Q: What does r2SCAN give for Y2Ge (space group P31m, no. 157)?
A: The a is 7.920 Å and the lattice parameter c is 4.269 Å.

Q: What does MACE-MPA-0 (machine-learned potential) give for Pd2Si (space group P-62m)?
A: The volume is 14 Å^3/atom.
Experiment gives it a volume of 13.94 Å³/atom (diffraction).

Q: What does r2SCAN give for a (001)-oriented surface of TiTaGe (space group I4/mmm, no. 139) (7.1 Å thick)?
A: The surface energy is 1.5 J/m2.

Task: estimate the HSE06 result for Cu-site Rh (site 1 of 2) in kesterite-type Cu2ZnGeS4 (sublattice concentration 1/10).
Answer: substitution energy E_sub 1.4 eV

Task: estimate the vdW-DF3-opt2 result for Sc6Co3As2P (space group C2, no. 5).
Answer: theoretical band gap Eg 0.0 eV

Task: estimate the r²SCAN+rVV10 result for Ti-site In in Ba2ZrTiO6 (space group Fm-3m, no. 225) (sublattice concentration 1/4).
Answer: theoretical gap between the highest occupied and lowest unoccupied levels 0.000 eV

Task: estimate the HSE06 result for the (100) surface of In4AlPSb4 (space group Imm2) (8.9 Å film).
Answer: valence band maximum below the vacuum level 5.1 eV

Task: estimate the HSE03 result for a (11-20) slab of Ba2AgSi (≈9-Å-thick layer with the outermost Ag substituted by Cu, indices in the ordered crystal's lattice basis).
Answer: maximum atom-resolved spin moment 0.036 μ_B